formula	symmetry	case	experiment	method	remark	calculated VBM–CBM gap [eV]
As8S9	R-3m, #166	-	-	revPBE+D3(BJ)	-	0.00
tantalum pentoxide (Ta2O5)	Pmmn, #59	-	Ta2O5 (phase not stated): band gap = 4.2 eV (300 K)	HSE06@PBE	-	4.08
SbAl3PAs3	Pm, #6	-	-	mBJ	doubtful: so small a gap may close between the k-points	0.05
HgSO4	F-43m	at 4 GPa	HgSO4 (Pmn21) at ambient pressure: band gap = 4.13 eV (298 K, UV-Vis-NIR transmittance)	HSE06@PBE	-	4.13
BaBiO2I	Cmcm, #63	-	-	optB88-vdW	-	2.96
cubic strontium hafnate	-	at a pressure of 4 GPa	SrHfO3 (cubic perovskite, Pm-3m) at ambient pressure: band gap = 6.1 eV	GW (G0W0@PBE)	-	5.55
sodium antimonide (NaSb)	P4/mmm, #123	-	NaSb (P21/c): band gap = 0.82 eV	PBEsol+SOC	-	0.00
ordered NiSi0.25Ge0.75	Pm, #6	ε_[100] = +1%, uniaxial	-	DFT-LDA	-	0.00
Ta3SbO10	Pm, #6	ε_[010] = +2.25%, uniaxial	-	HSE06@PBE	-	2.33
Zn4SSe2Te	Aem2, #39	-	-	RPBE	-	1.27
cuprous chromite (CuCrO2)	C2/m, #12	-	CuCrO2 (R-3m): band gap = 3.2 eV	LAK	-	2.04
cesium silver oxide (CsAgO)	I4/mmm, #139	-	-	mBJ	-	2.57
GaAlPSb	R3m, #160	-	-	GW (G0W0@PBE)	-	0.95
W3MoGe3Si5	Cm, #8	ε_[001] = +0.8%, uniaxial	-	SCAN	-	0.00
potassium aluminum tantalum chloride (K4AlTaCl12)	R-3m, #166	(10-10) plane strained biaxially by +1.6%	-	HSE06@PBE	-	2.89
TiSnS4	-	sheet, on the lattice of TiSnSe4	-	HSE06 hybrid DFT	-	0.93
Pt2Ni2GeSi3	Pm, #6	ε_[010] = +0.5%, uniaxial	-	DFT (PBE)	-	0.00
tin lead silicide (Sn2Pb3Si3)	P3m1, #156	-	-	DFT (PBE)	-	0.00
rock-salt cesium chloride	Fm-3m, #225	-	CsCl (Pm-3m): band gap = 8.3 eV	HSE06@PBE	-	6.17
MgZnNBr	R3m, #160	at a pressure of 1.5 GPa	-	DFT-LDA	-	1.27
ordered WS0.5Se1.5	P2/m, #10	(001) plane strained biaxially by -1%	-	DFT (PBE)	-	0.82
ordered MoS1.5Se0.5	P3m1, #156	(0001) plane strained biaxially by +3%	MoS1.5Se0.5 (alloy, P63/mmc): optical gap = 1.79 eV (1 layer, photoluminescence)	GW (G0W0@LDA)	doubtful	0.74
aluminum gallium arsenide (Al2GaAs3)	I-4m2, #119	(110) plane strained biaxially by +3%	-	LDA (VWN)	-	0.89
GePb3	P-4m2	at 1 GPa	-	PBE+D3(BJ)	-	0.00